{"compound": "CsKLi2ZrS4", "space_group": "P2, monoclinic", "method": "r²SCAN+SOC", "remark": "doubtful", "effective mass of electrons [m_0]": 1.45}
{"compound": "chalcopyrite copper indium disulfide", "space_group": "I-42d, tetragonal", "measured": "highest zone-centre phonon = 328 cm⁻¹ (infrared spectroscopy)", "method": "PET-OMAD-S (machine-learned potential)", "remark": "without LO-TO splitting", "highest-frequency Γ mode without LO–TO splitting [cm-1]": 314}